GGA-PBEsol predicts that W2NiLi2O8 (space group P-1) ((010)-plane biaxial strain: -1.5%) has a unit-cell parameter a of 4.811 angstrom, a lattice constant b of 5.570 angstrom, a c-axis lattice parameter of 5.708 angstrom, a theoretical density of 7.292 g/cm^3, an average nearest-neighbor distance ⟨dNN⟩ of 1.869 angstrom and a shortest Ni nearest-neighbour distance of 1.980 angstrom. In the lab, W2NiLi2O8 (P-1) shows a = 4.903, b = 5.597, c = 5.836 Å (powder XRD, on the paper's own axes).
GGA-PBEsol gives Ta2O5 (space group Pmm2) a unit-cell parameter a of 3.834 angstrom, a lattice constant b of 7.310 angstrom, a c-axis lattice parameter of 6.188 angstrom, a theoretical density of 8.461 g/cm^3, an average nearest-neighbor distance ⟨dNN⟩ of 1.934 angstrom and a shortest Ta nearest-neighbour distance of 1.921 angstrom. As measured, Ta2O5 (phase not stated) has a density of 8.2 g/cm³ (given as specific gravity).
GGA-PBE gives ordered W0.5Mo0.5O3 (space group P21/m) (under uniaxial strain of +3% in the [001] direction) a unit-cell parameter a of 6.663 angstrom, a lattice constant b of 5.290 angstrom, a c-axis lattice parameter of 6.906 angstrom, a theoretical density of 5.295 g/cm^3, an average nearest-neighbor distance ⟨dNN⟩ of 1.821 angstrom and a shortest O nearest-neighbour distance of 1.719 angstrom.
GGA-PBE gives Cr4MgS8 (space group R3m) (under uniaxial strain of +3% in the [11-20] direction) a unit-cell parameter a of 6.911 angstrom, a c-axis lattice parameter of 17.17 angstrom, a theoretical density of 3.369 g/cm^3, an average nearest-neighbor distance ⟨dNN⟩ of 2.380 angstrom, a shortest Mg nearest-neighbour distance of 2.503 angstrom and a first-shell Mg bond distance (max.) of 2.582 angstrom.
GGA-PBEsol gives HfLi8O6 (space group R-3) ((0001)-plane biaxial strain: -1.5%) a unit-cell parameter a of 5.352 angstrom, a c-axis lattice parameter of 15.46 angstrom, a theoretical density of 4.286 g/cm^3, an average nearest-neighbor distance ⟨dNN⟩ of 1.904 angstrom, a shortest Li nearest-neighbour distance of 1.852 angstrom and a first-shell Li bond distance (max.) of 2.600 angstrom.
GGA-PBEsol gives HfAl2SrO6 (space group R32) (under 4.5 GPa) a unit-cell parameter a of 5.218 angstrom, a c-axis lattice parameter of 12.60 angstrom, a theoretical density of 6.975 g/cm^3, an average nearest-neighbor distance ⟨dNN⟩ of 1.939 angstrom, a shortest O nearest-neighbour distance of 1.841 angstrom and a first-shell O bond distance (max.) of 2.047 angstrom.
PBE+U predicts that Ni4Mn3ErO12 (space group Im-3) has a unit-cell parameter a of 7.357 angstrom.
PBE+U gives Fe2MnAg6O6 (space group C2/c) a unit-cell parameter a of 13.70 angstrom, a lattice constant b of 10.57 angstrom, a c-axis lattice parameter of 6.229 angstrom and a lattice parameter β (conventional cell) of 109.1 deg.
r²SCAN predicts that Sn2HfSiO8 (space group Pmmm) ((001)-plane biaxial strain: +2%) has a unit-cell parameter a of 3.146 angstrom, a lattice constant b of 6.696 angstrom, a c-axis lattice parameter of 6.600 angstrom, a theoretical density of 6.832 g/cm^3, an average nearest-neighbor distance ⟨dNN⟩ of 1.980 angstrom and a shortest Hf nearest-neighbour distance of 2.040 angstrom.
PBE+D3(BJ) predicts that MoSeS (space group C2/m) ((100)-plane biaxial strain: +2%) has a unit-cell parameter a of 25.34 angstrom, a lattice constant b of 3.277 angstrom, a c-axis lattice parameter of 5.662 angstrom, a theoretical density of 5.973 g/cm^3, an average nearest-neighbor distance ⟨dNN⟩ of 2.453 angstrom and a shortest Mo nearest-neighbour distance of 2.409 angstrom.
PBE+D3(BJ) predicts that BVCGe (space group R3m) has a unit-cell parameter a of 2.726 angstrom, a c-axis lattice parameter of 21.43 angstrom, a theoretical density of 5.288 g/cm^3 and an average nearest-neighbor distance ⟨dNN⟩ of 1.954 angstrom.
GGA-PBEsol predicts that Nb4VC5 (space group R-3m) (at 4 GPa) has a unit-cell parameter a of 3.097 angstrom, a c-axis lattice parameter of 37.69 angstrom, a theoretical density of 7.677 g/cm^3, an average nearest-neighbor distance ⟨dNN⟩ of 2.174 angstrom, a shortest C nearest-neighbour distance of 2.113 angstrom and a first-shell C bond distance (max.) of 2.214 angstrom.
GGA-PBE gives PdTiZr2Si4 (space group Pm) ((001)-plane biaxial strain: -2.4%) a unit-cell parameter a of 4.958 angstrom, a lattice constant b of 3.637 angstrom, a c-axis lattice parameter of 7.335 angstrom, a theoretical density of 5.638 g/cm^3, an average nearest-neighbor distance ⟨dNN⟩ of 2.488 angstrom and a shortest Zr nearest-neighbour distance of 2.630 angstrom.
GGA-PBEsol gives AgRu2Ta (space group Fm-3m) (under 5 GPa) a unit-cell parameter a of 6.186 angstrom, a theoretical density of 13.78 g/cm^3, an average nearest-neighbor distance ⟨dNN⟩ of 2.679 angstrom, a shortest Ta nearest-neighbour distance of 2.679 angstrom, a first-shell Ta bond distance (max.) of 2.679 angstrom and a volume change of -1.918 %.
GGA-PBE predicts that Sn4Ni3 (space group C2/m) (under uniaxial strain of -0.5% in the [010] direction) has a unit-cell parameter a of 12.33 angstrom, a lattice constant b of 4.078 angstrom, a c-axis lattice parameter of 5.281 angstrom, a theoretical density of 8.428 g/cm^3, an average nearest-neighbor distance ⟨dNN⟩ of 2.609 angstrom and a shortest Ni nearest-neighbour distance of 2.556 angstrom. In the lab, Sn4Ni3 (C2/m) shows a = 12.214, b = 4.06, c = 5.219 Å (diffraction, on the paper's own axes). In the lab, unstrained Sn4Ni3 (C2/m) shows a density of 8.65 g/cm³ (298 K).
r²SCAN gives double perovskite ReSr2LiO6 (space group Fm-3m) a unit-cell parameter a of 7.848 angstrom, a theoretical density of 6.382 g/cm^3, an average nearest-neighbor distance ⟨dNN⟩ of 2.069 angstrom, a shortest Li nearest-neighbour distance of 2.054 angstrom and a first-shell Li bond distance (max.) of 2.054 angstrom.
GGA-PBEsol gives HfMoO5 (space group I4mm) (at 2.5 GPa) a unit-cell parameter a of 5.243 angstrom, a c-axis lattice parameter of 9.519 angstrom, a theoretical density of 4.499 g/cm^3, an average nearest-neighbor distance ⟨dNN⟩ of 1.844 angstrom, a shortest Hf nearest-neighbour distance of 1.962 angstrom and a first-shell Hf bond distance (max.) of 2.001 angstrom.
DFT-LDA predicts that SnRu2BaO6 (space group P4/mmm) (under 8 GPa) has a unit-cell parameter a of 3.891 angstrom, a c-axis lattice parameter of 7.583 angstrom, a theoretical density of 8.015 g/cm^3, an average nearest-neighbor distance ⟨dNN⟩ of 2.073 angstrom and an average distance from the Ba site to its 12 nearest neighbors of 2.799 angstrom.
GGA-PBE gives Lu2Co21B6 (space group Fm-3m) a unit-cell parameter a of 10.61 angstrom.
GGA-PBE gives AlMgNi6C2 (space group P4/mmm) ((001)-plane biaxial strain: +3%) a unit-cell parameter a of 3.906 angstrom, a c-axis lattice parameter of 7.471 angstrom, a theoretical density of 6.228 g/cm^3, an average nearest-neighbor distance ⟨dNN⟩ of 2.063 angstrom, a shortest Al nearest-neighbour distance of 2.598 angstrom and a first-shell Al bond distance (max.) of 2.762 angstrom.
GGA-PBE predicts that ZrZnK2O4 (space group F-43m) has a unit-cell parameter a of 8.953 angstrom, a theoretical density of 2.766 g/cm^3, an average nearest-neighbor distance ⟨dNN⟩ of 2.377 angstrom, a shortest O nearest-neighbour distance of 1.929 angstrom and a first-shell O bond distance (max.) of 1.948 angstrom.
GGA-PBE predicts that TiZr2Al (space group R-3m) (+0.8% uniaxial strain along [11-20]) has a unit-cell parameter a of 4.830 angstrom, a c-axis lattice parameter of 11.78 angstrom, a theoretical density of 5.354 g/cm^3, an average nearest-neighbor distance ⟨dNN⟩ of 2.939 angstrom, a shortest Al nearest-neighbour distance of 2.954 angstrom and a first-shell Al bond distance (max.) of 2.964 angstrom.
GGA-PBEsol gives CdMg3N2I2 (space group Cmm2) a unit-cell parameter a of 7.445 angstrom, a lattice constant b of 7.616 angstrom, a c-axis lattice parameter of 6.216 angstrom, a theoretical density of 4.402 g/cm^3, an average nearest-neighbor distance ⟨dNN⟩ of 2.266 angstrom and a shortest Mg nearest-neighbour distance of 2.040 angstrom.
GGA-PBE predicts that B2 CoAl (space group Pm-3m) (at 1.5 GPa) has a unit-cell parameter a of 2.843 angstrom, a theoretical density of 6.207 g/cm^3, an average nearest-neighbor distance ⟨dNN⟩ of 2.462 angstrom, a shortest Co nearest-neighbour distance of 2.462 angstrom, a first-shell Co bond distance (max.) of 2.462 angstrom and a volume change of -0.819 %. In the lab, CoAl (Pm-3m) at ambient pressure shows a = 2.86 Å. In the lab, CoAl (Pm-3m) at ambient pressure shows a density of 6.1 g/cm³.
PBE+U gives AlRhGd (space group Pnma) a unit-cell parameter a of 6.953 angstrom, a lattice constant b of 4.245 angstrom and a c-axis lattice parameter of 8.022 angstrom.
GGA-PBEsol predicts that CsCl-type TlBr (space group Pm-3m) has a unit-cell parameter a of 3.908 angstrom, a theoretical density of 7.909 g/cm^3 and an average nearest-neighbor distance ⟨dNN⟩ of 3.384 angstrom. Experimentally, TlBr (Pm-3m) has a = 3.985 Å and a density of 7.57 g/cm³ (single crystal, 293 K).
GGA-PBEsol gives WTaN2 (space group Pmm2) ((010)-plane biaxial strain: +0.5%) a unit-cell parameter a of 2.876 angstrom, a lattice constant b of 2.880 angstrom, a c-axis lattice parameter of 5.022 angstrom, a theoretical density of 15.68 g/cm^3, an average nearest-neighbor distance ⟨dNN⟩ of 2.200 angstrom and a shortest W nearest-neighbour distance of 2.194 angstrom.
GGA-PBE predicts that Sn2Co2Sm (space group P4/nmm) has a unit-cell parameter a of 4.457 angstrom and a c-axis lattice parameter of 9.932 angstrom.
r²SCAN predicts that NbTa5C3 (space group Cm) ((100)-plane biaxial strain: -3%) has a unit-cell parameter a of 16.54 angstrom, a lattice constant b of 3.022 angstrom, a c-axis lattice parameter of 4.798 angstrom, a theoretical density of 14.31 g/cm^3, an average nearest-neighbor distance ⟨dNN⟩ of 2.152 angstrom and a shortest C nearest-neighbour distance of 2.147 angstrom.
GGA-PBE gives BaAlGe (space group P-6m2) (+0.75% biaxial strain in the (0001) plane) a unit-cell parameter a of 4.416 angstrom, a c-axis lattice parameter of 5.148 angstrom, a theoretical density of 4.525 g/cm^3, an average nearest-neighbor distance ⟨dNN⟩ of 2.908 angstrom, a shortest Al nearest-neighbour distance of 2.550 angstrom and a first-shell Al bond distance (max.) of 2.550 angstrom. Experiment gives unstrained BaAlGe (P-6m2) a = 4.351, c = 5.14 Å (experimental lattice constant quoted from Evans et al.).
PBE+U predicts that MnFe2As2O10 (space group Fddd) has a unit-cell parameter a of 7.309 angstrom, a lattice constant b of 11.27 angstrom and a c-axis lattice parameter of 17.48 angstrom.
GGA-PBEsol predicts that MoW6 (space group Fmmm) ((010)-plane biaxial strain: -2%) has a unit-cell parameter a of 3.087 angstrom, a lattice constant b of 4.536 angstrom, a c-axis lattice parameter of 30.61 angstrom, a theoretical density of 18.58 g/cm^3, an average nearest-neighbor distance ⟨dNN⟩ of 2.674 angstrom and a shortest W nearest-neighbour distance of 2.665 angstrom.